| crystal | space group | system | theory | remark | result | observed |
|---|---|---|---|---|---|---|
| Rh2SbTe2 | C2/m, No. 12 | - | r²SCAN+rVV10 | - | density 8.85 g/cm³; cohesive energy 4.36 eV/atom; states at Fermi level 0.33 per eV per atom | - |
| ThI2Br2 | I-4, No. 82 | - | r²SCAN+rVV10 | - | formation energy -1.66 eV per atom | - |
| CePdF6 | Fm-3m, No. 225 | - | r2SCAN | the magnetic order is undecided | magnetic moment 0.25 μB per atom | - |
| OsP3 | P-1, No. 2 | - | r2SCAN | - | calculated band gap 1.26 eV | - |
| MgNi2 | Fd-3m | - | r2SCAN | - | volume 12.8 Å³ per atom | MgNi2 (P63/mmc): volume 13.29 Å³/atom (diffraction) |
| LuGaO3 | P63/mmc, No. 194 | - | HSE06 | - | calculated band gap 4.22 eV | - |
| MnI2 | P-3m1 | - | r2SCAN | - | volume 35.5 Å³ per atom | - |
| rock-salt lutetium monoselenide | Fm-3m, No. 225 | - | r2SCAN | - | magnetic moment 0.00 μB per atom | - |
| RbNa2BP2 | I4/mmm | - | r²SCAN+rVV10 | - | density 2.18 g/cm³; energy above competing phases 9 meV/atom; cohesive energy 3.25 eV/atom | - |
| KBaLaI6 | P-31c | - | r2SCAN | - | volume 51.2 Å³ per atom | - |
| Cs4NiO5 | C2/m, No. 12 | - | the learned potential PET-OMATPES, at its own relaxed structure and not DFT's | - | volume, as a learned potential alone relaxes it 25.28 Å³ per atom; formation energy, as a learned potential alone relaxes it -1.171 eV per atom; energy above rivals, as a learned potential alone relaxes it 46 meV per atom | - |
| U5Ir3C | P63/mcm, No. 193 | - | r2SCAN | - | magnetic moment 1.24 μB per atom | - |
| rhombohedral yttrium oxychloride | - | - | HSE06 | - | calculated band gap 5.80 eV | - |
| TiNiSi | F-43m, No. 216 | ISPIN = 1 | PBE | - | volume 14.5 Å³ per atom | TiNiSi (Pnma): volume 13.19 Å³/atom (diffraction) |
| RbAlSiO4 | P63, No. 173 | - | PBE | - | calculated least direct gap 4.59 eV | - |
| Li2SrRh3 | P6/mmm, No. 191 | - | r2SCAN | - | formation energy -0.17 eV per atom | - |
| TeO3 | R-3c | - | r²SCAN+rVV10 | - | strongest Raman line above 50 cm⁻¹ 348 cm⁻¹; scattering efficiency of the strongest Raman line above 50 cm⁻¹ 1240.8 10⁻⁹ per cm and steradian; scattering efficiency of all the Raman lines above 50 cm⁻¹, longitudinal ones aside 1288.6 10⁻⁹ per cm and steradian; share of the strongest Raman line in the spectrum's area 96 %; highest vibration at Γ, without the longitudinal shift 849 cm⁻¹ | - |
| Rb2Gd4Cu4S9 | C2/m | - | r2SCAN | - | magnetic moment 0.00 μB per atom | - |
| NaLuO2 | R-3m, No. 166 | - | PBE | - | density 7.07 g/cm³; energy above competing phases -128 meV/atom; cohesive energy 5.65 eV/atom | - |
| K4CrSe2Cl3 | R-3m, No. 166 | compare: mixture | RPBE against the same mixture | - | energy in RPBE above the mixture of its competing phases 60 meV per atom | - |
| GdCo3NiB4 | Pmn21, No. 31 | - | r2SCAN | - | shear modulus 104 GPa; Young's modulus 271 GPa | - |
| RbTlBr2 | R-3m, No. 166 | - | HSE06 | - | calculated least direct gap 4.17 eV | - |
| titanium oxyfluoride (TiOF2) | P4mm, No. 99 | - | r²SCAN+rVV10 | - | volume 14.2 Å³ per atom | - |
| RbPbF3 | Pna21 | - | r2SCAN | - | density 5.67 g/cm³; energy above competing phases 13 meV/atom; cohesive energy 3.93 eV/atom | - |
| Pb2ThSi2O8 | P3, No. 143 | - | r2SCAN | - | formation energy -2.73 eV per atom | - |
| CeRh4In3 | P4/mmm, No. 123 | - | PBE | - | volume 18.0 Å³ per atom | - |
| sodium niobate (NaNbO3) | R3c, No. 161 | - | HSE06 | - | calculated band gap 4.29 eV | NaNbO3 (Pbcm): band gap 3.48 eV |
| Ni5ZnGe2 | Pmm2 | - | r2SCAN | - | formation energy -0.19 eV per atom | - |
| aluminum antimonate (AlSbO4) | I41md, No. 109 | - | r2SCAN | - | magnetic moment 0.00 μB per atom | - |
| Rh2Ge | Pnma | - | r2SCAN | - | magnetic moment 0.00 μB per atom | - |
| Mn2TaMoO6 | R3 | - | r²SCAN+U | - | largest atomic moment 4.18 μB; magnetisation 0.69 T; lead of parallel spins over the best other order -78 meV per magnetic atom | - |
| VReB | Ima2 | - | r2SCAN | - | bulk modulus 331 GPa | - |